Computed values

K3Li2Nb5O15 (P4/mbm), under biaxial strain of +1.5% in the (110) plane by HSE06 hybrid DFT → unit cell dimension a 12.66 Å, unit-cell parameter c 4.022 Å, ρ_calc 4.304 g/cc, mean nearest-neighbour (NN) spacing 2.089 Å, distance from lithium to the closest atom in its first coordination shell 2.087 Å, d_max from Li to its first coordination shell 2.265 Å [experiment: unstrained K3Li2Nb5O15 (tungsten bronze, P4bm): density 4.3 g/cm³ (single crystal)]
C4H16Cl6N2Pt (Immm) by HSE06+D3 → unit cell dimension a 7.051 Å, lattice constant b 9.952 Å, unit-cell parameter c 11.12 Å, ρ_calc 2.128 g/cc, mean nearest-neighbour (NN) spacing 1.372 Å, distance from carbon to the closest atom in its first coordination shell 1.086 Å
Ni5Si (P-62m), +2.25% strain applied along the [11-20] axis by r2SCAN meta-GGA → unit cell dimension a 4.237 Å, unit-cell parameter c 3.979 Å, ρ_calc 8.495 g/cc, mean nearest-neighbour (NN) spacing 2.419 Å, distance from silicon to the closest atom in its first coordination shell 2.417 Å, d_max from Si to its first coordination shell 2.493 Å
Sc9In3N2 (P-3m1) by r2SCAN meta-GGA → unit cell dimension a 6.337 Å, unit-cell parameter c 7.779 Å, ρ_calc 4.769 g/cc, mean nearest-neighbour (NN) spacing 2.412 Å
GeSi5 (P-3m1), +2% uniaxial strain along [0001] by r2SCAN meta-GGA → unit cell dimension a 3.862 Å, unit-cell parameter c 19.33 Å, ρ_calc 2.834 g/cc, mean nearest-neighbour (NN) spacing 2.377 Å, distance from silicon to the closest atom in its first coordination shell 2.369 Å, d_max from Si to its first coordination shell 2.427 Å
Al3Ga4N4P3 (Imm2), +4.5% strain applied along the [010] axis by r2SCAN+rVV10 → unit cell dimension a 3.479 Å, lattice constant b 3.634 Å, unit-cell parameter c 32.76 Å, ρ_calc 4.080 g/cc, mean nearest-neighbour (NN) spacing 2.088 Å, distance from phosphorus to the closest atom in its first coordination shell 2.281 Å
yttrium iron garnet (Y3Fe5O12) by r2SCAN meta-GGA → unit cell dimension a 12.41 Å, ρ_calc 5.128 g/cc, mean nearest-neighbour (NN) spacing 1.964 Å [experiment: a = 12.376 Å (garnet, 0 K), density 5.17 g/cm³ (ceramic, X-ray density, X-ray diffraction)]
U2Fe3Ge (P6_3/mmc) by DFT (PBEsol) → unit cell dimension a 5.121 Å, unit-cell parameter c 7.404 Å, ρ_calc 14.14 g/cc, mean nearest-neighbour (NN) spacing 2.491 Å [experiment: a = 5.187, c = 7.85 Å]
Ga3BN3P (Cm) by r2SCAN meta-GGA → unit cell dimension a 11.88 Å, lattice constant b 3.205 Å, unit-cell parameter c 5.607 Å, ρ_calc 5.128 g/cc, mean nearest-neighbour (NN) spacing 1.829 Å, ∠(a, c) of the conventional cell 117.3 degrees
In8AlGaAs10 (Cm), -2% uniaxial strain along [010] by r2SCAN meta-GGA → unit cell dimension a 7.422 Å, lattice constant b 20.86 Å, unit-cell parameter c 7.422 Å, ρ_calc 5.428 g/cc, mean nearest-neighbour (NN) spacing 2.558 Å, distance from arsenic to the closest atom in its first coordination shell 2.446 Å
Mg6MnO8 (Fm-3m) by DFT (PBEsol) → unit cell dimension a 8.365 Å, ρ_calc 3.730 g/cc, mean nearest-neighbour (NN) spacing 2.007 Å, distance from oxygen to the closest atom in its first coordination shell 1.911 Å, d_max from O to its first coordination shell 2.099 Å [experiment: a = 8.38 Å (ordered defect NaCl superlattice, cubic)]
Cs3Rb2CuBiSb (R3m) by HSE06 hybrid DFT → unit cell dimension a 6.426 Å, unit-cell parameter c 29.59 Å, ρ_calc 4.537 g/cc, mean nearest-neighbour (NN) spacing 3.351 Å, distance from bismuth to the closest atom in its first coordination shell 2.610 Å, d_max from Bi to its first coordination shell 2.610 Å
W2Rh2CoAl5 (P-1), C2/m atomic arrangement by r2SCAN meta-GGA → unit cell dimension a 4.219 Å, lattice constant b 5.252 Å, unit-cell parameter c 6.860 Å, ρ_calc 9.218 g/cc, mean nearest-neighbour (NN) spacing 2.516 Å
SiGe (P-6m2) by DFT (PBEsol) → unit cell dimension a 3.902 Å, unit-cell parameter c 6.443 Å, ρ_calc 3.937 g/cc, mean nearest-neighbour (NN) spacing 2.378 Å
NaSrRhF6 (P312), under biaxial strain of +1.6% in the (0001) plane by HSE06 hybrid DFT → unit cell dimension a 5.634 Å, unit-cell parameter c 5.051 Å, ρ_calc 3.916 g/cc, mean nearest-neighbour (NN) spacing 2.070 Å, distance from rhodium to the closest atom in its first coordination shell 1.984 Å, d_max from Rh to its first coordination shell 1.984 Å
MnFeNi6 (P4/mmm) by DFT (PBEsol) → unit cell dimension a 3.496 Å, unit-cell parameter c 14.03 Å, ρ_calc 8.965 g/cc, mean nearest-neighbour (NN) spacing 2.461 Å, distance from nickel to the closest atom in its first coordination shell 2.449 Å, d_max from Ni to its first coordination shell 2.503 Å
In7GaSb5As3 (P3m1), at 8 GPa by r2SCAN meta-GGA → unit cell dimension a 4.278 Å, unit-cell parameter c 28.48 Å, ρ_calc 6.279 g/cc, mean nearest-neighbour (NN) spacing 2.606 Å, distance from gallium to the closest atom in its first coordination shell 2.538 Å, d_max from Ga to its first coordination shell 2.573 Å
CdHg3Te4 (R3m) by r2SCAN meta-GGA → unit cell dimension a 4.652 Å, unit-cell parameter c 45.48 Å, ρ_calc 7.158 g/cc, mean nearest-neighbour (NN) spacing 2.844 Å
Sc2SiSe (R-3m) by r2SCAN meta-GGA → unit cell dimension a 3.846 Å, unit-cell parameter c 19.34 Å, ρ_calc 3.961 g/cc, mean nearest-neighbour (NN) spacing 2.718 Å
Au3NbS3Se (R3m) by DFT (PBEsol) (remark: doubtful) → unit cell dimension a 8.389 Å, unit-cell parameter c 9.973 Å
Zn2GaPN4 (I-4) by DFT (PBEsol) → unit cell dimension a 4.461 Å, unit-cell parameter c 8.494 Å, ρ_calc 5.648 g/cc, mean nearest-neighbour (NN) spacing 1.787 Å
Cu4Ag2Al9 (C2/m), -0.75% strain applied along the [010] axis by r2SCAN meta-GGA → unit cell dimension a 4.730 Å, lattice constant b 13.28 Å, unit-cell parameter c 7.014 Å, ρ_calc 5.385 g/cc, mean nearest-neighbour (NN) spacing 2.603 Å, distance from copper to the closest atom in its first coordination shell 2.578 Å
Hf2ZrSn2Se10 (P-3m1) by HSE06+D3 → unit cell dimension a 3.775 Å, unit-cell parameter c 31.73 Å, ρ_calc 6.258 g/cc, mean nearest-neighbour (NN) spacing 2.679 Å, distance from hafnium to the closest atom in its first coordination shell 2.668 Å, d_max from Hf to its first coordination shell 2.669 Å
TiNi2Pt (P4/mmm), under biaxial strain of +3% in the (001) plane by r2SCAN meta-GGA → unit cell dimension a 3.822 Å, unit-cell parameter c 3.576 Å, ρ_calc 11.46 g/cc, mean nearest-neighbour (NN) spacing 2.617 Å, distance from titanium to the closest atom in its first coordination shell 2.617 Å, d_max from Ti to its first coordination shell 2.702 Å